Computed values

At the PET-MAD-S 1.6+D3(BJ) (machine-learned potential) level, Ga<sub>2</sub>HgS<sub>4</sub> in Aem2 shows a bulk modulus of 44 GPa. As measured, Ga2HgS4 (defect chalcopyrite, I-4) has a bulk modulus of 48.1 GPa (powder, high-pressure experiment).
According to SevenNet-0 (machine-learned potential), Co<sub>2</sub>NiPt in I4/mmm has a bulk modulus of 201 GPa.
According to SevenNet-0 (machine-learned potential), Pt2PdNiSi4 in Pm has a bulk modulus of 151 GPa.
At the MACE-MPA-0 (machine-learned potential) level, half-Heusler BiDyPt shows a bulk modulus of 93 GPa.
At the PET-OMat-S (machine-learned potential) level, Ge3Si3N8 in R3 shows a bulk modulus of 217 GPa.
According to r²SCAN, cinnabar-type CdTe in P3221 has a bulk modulus of 45 GPa. Experimentally, CdTe (cubic, F-43m) has a bulk modulus of 42.4 GPa (298 K).
At the SevenNet-l3i5 (machine-learned potential) level, CHfNZr in P4/mmm shows a bulk modulus of 256 GPa.
At the LDA level, rhombohedral GeSe in R3m shows a bulk modulus of 54 GPa. In the lab, GeSe (Pnma) shows a bulk modulus of 37.9 GPa.